Calculated properties

Compound & Space group & Case & measured & Method & Remark & net spin moment [Bohr magnetons per atom] \\
\hline
rutile O₂V & P4₂/mnm, no. 136 & under uniaxial strain of -1.5% in the [001] direction & - & DFT (PBEsol) & - & 0.32 \\
CdNiO₄ & Amm2, no. 38 & under 10 GPa & - & vdW-DF-C09 & - & 0.02 \\
FeMnNi₅Pt & Amm2, no. 38 & - & - & DFT (PBEsol) & - & 1.20 \\
Fe₆Ga₆Zr & Immm, no. 71 & - & - & DFT (PBE) & - & 0.79 \\
HfO₄V & Cmmm, no. 65 & under 2 GPa & - & DFT (PBEsol) & - & 0.17 \\
CrS₃Sb & - & 2D slab & - & DFT-LDA & - & 0.58 \\
tetragonal perovskite O₃RuSr & I4/mcm, no. 140 & under 5 GPa & O3RuSr (orthorhombic) at ambient pressure: saturation moment per atom = 0.28 μB (low temperature) & r2SCAN+rVV10 & - & 0.40 \\
Ni & Im-3m & - & Ni (bcc, Im-3m): saturation moment per atom = 0.52 μB (film under 3.5 nm thick on GaAs(001)) & DFT-LDA & - & 0.39 \\
HfTe₄V & - & 2D slab & - & PW91 & - & 0.24 \\
O₄VW & Cmmm, no. 65 & (010) in-plane biaxial strain of -0.5% & - & DFT (PBE) & - & 0.35 \\
FeNdNi₄ & P6̄m2, no. 187 & under uniaxial strain of -1.2% in the [0001] direction & unstrained FeNdNi4 (P6/mmm): saturation moment per atom = 0.895 μB & DFT (PBEsol) & - & 1.11 \\
L12 Fe₃Ga & Pm3̄m, no. 221 & - & - & DFT (r2SCAN) & - & 1.80 \\
InNi₄ & P6̄m2, no. 187 & - & - & DFT (PBEsol) & - & 0.37 \\
Ba₂Cr₃MgO₉ & Fmm2, no. 42 & - & - & DFT (r2SCAN) & - & 0.40 \\
Co₂Ge & Pnma, no. 62 & (010) in-plane biaxial strain of -1% & - & DFT (PBEsol) & - & 0.27 \\
B₄Co₄Gd & P4₂/nmc, no. 137 & under uniaxial strain of -1.2% in the [110] direction & - & DFT (PBE) & - & 0.80 \\
CaFeO₆SrTa & F4̄3m, no. 216 & - & - & DFT (PBEsol) & - & 0.45 \\
FeNi₃ & R3̄m, no. 166 & under uniaxial strain of +2% in the [112̄0] direction & unstrained FeNi3 (Pm-3m): saturation moment per atom = 1.183 μB (magnetic induction) & LAK & - & 1.26 \\
CrN₅Ti₃Zr & I4mm, no. 107 & - & - & AM05 & - & 0.24 \\
CrNbS₄ & Cmmm, no. 65 & ferromagnetically ordered & - & hybrid DFT (HSE06) & - & 0.48 \\
MnO₆Sr₂Ti & Fm3̄m, no. 225 & (001) in-plane biaxial strain of +1.2% & - & DFT-LDA & - & 0.30 \\
GdHgMgPt & F4̄3m, no. 216 & under 1.5 GPa & - & PBEsol+U & - & 1.81 \\
CGd₃Sb & Pm3̄m, no. 221 & under +6.75% shear between [110] and [001] & - & LDA (VWN) & - & 4.24 \\
VCl3 & R-3 & +1% biaxial strain in the (0001) plane & - & DFT-LDA & not the ground state & 0.00 \\
F₆MnRb₃ & I4/mmm, no. 139 & - & - & DFT (PBE) & - & 0.40 \\
Al₄PrY & F4̄3m, no. 216 & (001) in-plane biaxial strain of -1% & - & DFT (PBE) & doubtful: the cells may be in different spin or electronic states, so their differences needn't come from the stated change & 0.42 \\
MnCo & Amm2 & - & - & vdW-DF-C09 & - & 0.00 \\
Ir2CoAl3 & C2/m & +2.4% uniaxial strain along [010] & - & DFT (PBE) & - & 0.04 \\
HfO₈Ti₂V & Cmmm, no. 65 & under uniaxial strain of +0.8% in the [100] direction & - & vdW-DF-C09 & - & 0.08 \\
NbO₈TaV₂ & Imm2, no. 44 & ferromagnetically ordered & - & DFT (r2SCAN) & - & 0.33 \\
Gd₂O₃ & P3̄m1, no. 164 & with the lattice vectors of La₂O₃ & - & PBE0 & - & 2.80 \\
Co₂NiP₂Rh & P6̄2m, no. 189 & under 5 GPa & - & vdW-DF-cx & - & 0.04 \\